Calculated properties

formula & space group & system & method & remark & result & measured \\
\hline
vaesite (NiS$_2$) & - & - & r2SCAN & doubtful: it includes the strain energy of another functional's geometry & formation energy -0.33 eV per atom & formation enthalpy = -140 kJ/mol (298 K) \\
orthorhombic Zr$_3$C$_2$N & Immm & - & PBE & - & volume 12.8 Å³ per atom & - \\
trigonal CaMg$_2$Sb$_2$ & P$\bar{3}$m1 & - & HSE06@PBE & - & theoretical smallest direct gap 1.980 eV & - \\
rhombohedral Cd$_2$Zn$_3$S$_3$Se$_2$ & R3m & - & LDA & - & elastic Debye temperature 263.9 K & - \\
trigonal Te(0001) surface & P3$_1$21 & 11.9 Å thick film & PBEsol & - & surface energy 0.33 J/m² & - \\
InSb & - & film, in (110) orientation,, around 9 angstroms thick, outermost antimony swapped out for arsenic & PBEsol & - & ionization potential 4.77 eV & - \\
rhombohedral Na$_2$HCl & R$\bar{3}$m & substitutional S impurity at the Cl site (S$_\text{Cl}$), biaxial ε$_∥$ = -0.8% in (0001) ({111} in cubic indices), 1/7 substitution & PBEsol & - & substitution energy 3.41 eV & - \\
orthorhombic Ga$_3$AlN$_2$As$_2$ & Cmm2 & - & PBEsol & doubtful & density of states within about 0.4 eV of the Fermi level 0.120 states/eV per atom & - \\
trigonal Y$_2$CH$_2$ & P$\bar{3}$m1 & - & LDA (VWN) & - & density of states within about 0.4 eV of the Fermi level 0.193 states/eV per atom & - \\
tetragonal Pb$_2$TiRuO$_6$ & I4/m & - & PBEsol+U & - & density of states within about 0.4 eV of the Fermi level 0.325 states/eV per atom; spin polarisation near the Fermi level -40.71 %; largest spin moment on one atom 1.013 μB & - \\
trigonal In$_2$GaAs$_3$(11$\bar{2}$0) surface & P3m1 & 6.3 Å thick film & optB88-vdW & - & ionization potential 5.06 eV & - \\
InAl2P2As & P3m1 & (11-20) surface, 10.0 Å film & PBE0@PBE & - & theoretical smallest direct gap 2.540 eV & - \\
orthorhombic BaF$_2$(001) surface & Pnma & 4.0 Å thick film & PBE & - & electron affinity 1.39 eV & - \\
rhombohedral Ta$_2$BP(11$\bar{2}$0) surface & R$\bar{3}$m & 6.7 Å thick film & PBEsol & - & work function 4.56 eV & - \\
trigonal B$_2$NP(11$\bar{2}$0) surface & P3m1 & 7.2 Å thick film & PBEsol & - & ionization potential 4.92 eV & - \\
Heusler Co$_2$MnSi(110) surface & Fm$\bar{3}$m & 3.9 Å thick film & PBEsol & - & net magnetic moment 1.12 μB per atom & - \\
trigonal Rb$_2$PdC$_2$ & P$\bar{3}$m1 & - & PBE & - & theoretical band gap 1.49 eV & optical gap = 2.77 eV (at the absorption edge's inflection point, at an unstated temperature, by diffuse reflectance, on a powder) \\
trigonal MgCdZn$_2$O$_4$(11$\bar{2}$0) surface & P3m1 & 6.7 Å thick film & HSE06@PBE & - & theoretical smallest direct gap 2.822 eV & - \\
monoclinic Sc$_2$GeSiO$_7$ & Cm & - & PBEsol & - & volume 11.9 Å³ per atom & - \\
MnP-type CrP(001) surface & - & 8.8 Å thick film & PET-OMAD-S (machine-learned potential) & - & surface energy 2.49 J/m² & - \\
trigonal AgInS$_2$(11$\bar{2}$0) surface & P3m1 & 8.2 Å thick film & PBEsol & - & mean distance to the nearest neighbour 2.432 Å; distance between the film's outermost nuclei 7.175 Å; shortest distance between two atoms 2.351 Å & - \\
trigonal MnFeTe$_2$ & P$\bar{3}$m1 & - & MACE-MPA-0 (machine-learned potential) & - & formation energy -0.02 eV per atom & - \\
half-Heusler MgCuSn & - & neutral Cu vacancy (V$_\text{Cu}$), supercell of 24 atoms & PBEsol & doubtful & density of states within about 0.4 eV of the Fermi level 0.336 states/eV per atom & - \\
L21 Co$_2$FeAl & - & - & PBEsol & - & volume 11.2 Å³ per atom & - \\